Simulation summary

1. orthorhombic EuNiGe2 (Cmcm, #63): r2SCAN+U Curie Weiss temperature -46 K
2. tetragonal FeGa2S4 (I-42m, #121): r2SCAN meta-GGA Curie Weiss temperature -90 K [lab value: FeGa2S4 (P-3m1): Curie-Weiss temperature -160 K (from the magnetic susceptibility)]